{"formula": "c-BN", "xc": "PET-OMat-S (machine-learned potential)", "volume [Å³/atom]": 5.9, "experiment": "volume = 5.91 Å³/atom (diffraction)"}
{"formula": "Mg2SO", "sg": "P4/mmm", "case": "+1% biaxial strain in the (001) plane, other dimensions held", "xc": "PBE", "calculated smallest direct gap [eV]": 2.945}
{"formula": "AlInO₃", "sg": "R3c", "case": "-4.5% strain along the [11-20] axis, no transverse cell relaxation", "xc": "LDA", "energy relative to the unstrained cell [meV/atom]": 26.75, "uniaxial stress, positive in tension [GPa]": -19.85}
{"formula": "CuAu-type CuInSe₂", "case": "pressure: 0.5 GPa", "xc": "HSEsol", "calculated smallest direct gap [eV]": 0.614, "experiment": "CuInSe2 (chalcopyrite, I-42d): band gap = 1.05 eV (p-type)"}
{"formula": "ordered AlP₀.₅Sb₀.₅", "sg": "R3m", "xc": "HSE06@PBE", "calculated band gap [eV]": 1.03}
{"formula": "1T-TiTe2", "sg": "P-3m1", "case": "at 2 GPa", "xc": "LDA", "density of states within about 0.2 eV of the Fermi level [states/eV per atom]": 0.481, "mean Fermi velocity [10⁵ m/s]": 4.719}
{"formula": "VTaGe4", "sg": "Pmc21", "xc": "r2SCAN", "longest distance from Ta to its first shell of neighbours [Å]": 2.943}
{"formula": "Ag₂CdGeSe₄", "sg": "P1", "xc": "PET-OMat-S (machine-learned potential)", "volume [Å³/atom]": 27.4}
{"formula": "rock-salt CaO", "sg": "Fm-3m", "case": "(001) biaxial strain, ε = +1%", "xc": "PBE", "density [g/cm³]": 3.240, "mean distance to the nearest neighbour [Å]": 2.406, "shortest distance from Ca to its first shell of neighbours [Å]": 2.406, "longest distance from Ca to its first shell of neighbours [Å]": 2.444, "strain normal to the (001) plane [%]": -0.548, "experiment": "unstrained CaO (cubic, Fm-3m): density = 3.34 g/cm³ (298 K)"}
{"formula": "CsNaOs4O12", "sg": "I-4m2", "xc": "SevenNet-0 (machine-learned potential)", "remark": "doubtful", "lowest optical phonon at the zone centre (negative if imaginary) [cm⁻¹]": -78.98}
{"formula": "ordered Sn₀.₅Si₀.₅O₂", "sg": "Cmmm", "case": "under biaxial strain of -3% in the (001) plane, other dimensions fixed", "xc": "r2SCAN", "remark": "without LO-TO splitting", "top optical phonon [cm-1]": 947}
{"formula": "AsMn", "sg": "P6₃/mmc", "case": "starting from the wurtzite structure", "xc": "r2SCAN", "remark": "not the ground state; doubtful: the reference from which the result counts may be unsound", "energy relative to the Pnma structure [meV/atom]": 137.4}
{"formula": "N₂TaV", "sg": "P4/mmm", "xc": "r2SCAN", "net moment [μB/atom]": 0.52}
{"formula": "Pb4SSeTe2", "sg": "Pmm2", "case": "-0.8% biaxial strain in the (001) plane", "xc": "optB86b-vdW", "calculated smallest direct gap [eV]": 0.418}
{"formula": "Co₂Fe₃Ni", "sg": "P-3m1", "xc": "PBEsol", "energy of formation [eV/atom]": 0.03}
{"formula": "ordered CdSe₀.₅Te₀.₅", "sg": "P3m1", "xc": "LDA", "bulk modulus [GPa]": 49}
{"formula": "Co₃Si₄V", "sg": "R3", "xc": "SevenNet-l3i5 (machine-learned potential)", "shear modulus (Hill average) [GPa]": 71.83, "Young's modulus (Hill average) [GPa]": 191.9, "elastic constant C11 [GPa]": 282.4, "elastic constant C12 [GPa]": 141.6, "elastic constant C13 [GPa]": 151.4, "elastic constant C33 [GPa]": 304.8}
{"formula": "GePt", "sg": "P2₁3", "xc": "PBE", "density of states within about 0.2 eV of the Fermi level [states/eV per atom]": 0.305}
{"formula": "GeMo₂NbSi₅", "sg": "Cm", "xc": "MACE-MPA-0 (machine-learned potential)", "shear modulus (Hill average) [GPa]": 147.3, "Young's modulus (Hill average) [GPa]": 357.9, "Poisson's ratio (Hill average)": 0.215, "longitudinal speed of sound in a polycrystal [km/s]": 7.895, "transverse speed of sound in a polycrystal [km/s]": 4.759, "elastic Debye temperature [K]": 648.2}
{"formula": "CaF2-type CoSi₂", "case": "(111) biaxial strain, ε = -0.75%", "xc": "PET-OMAD-S (machine-learned potential)", "energy relative to the unstrained cell [meV/atom]": 1.645, "mean in-plane stress, positive in tension [GPa]": -2.745}
{"formula": "Fe₇Ge₄", "sg": "P-6m2", "xc": "PBE", "volume [Å³/atom]": 12.9}
{"formula": "NbO₈TiVW", "sg": "Cm", "xc": "r2SCAN", "remark": "doubtful: it includes the strain energy of another functional's geometry", "energy of formation [eV/atom]": -2.64}
{"formula": "hexagonal NW", "sg": "P-6m2", "case": "(0001) biaxial strain, ε = -1.2%", "xc": "PBE", "calculated band gap [eV]": 0.00}
{"formula": "Mg2CuGeO4", "sg": "Cm", "xc": "optB88-vdW", "volume [Å³/atom]": 10.6}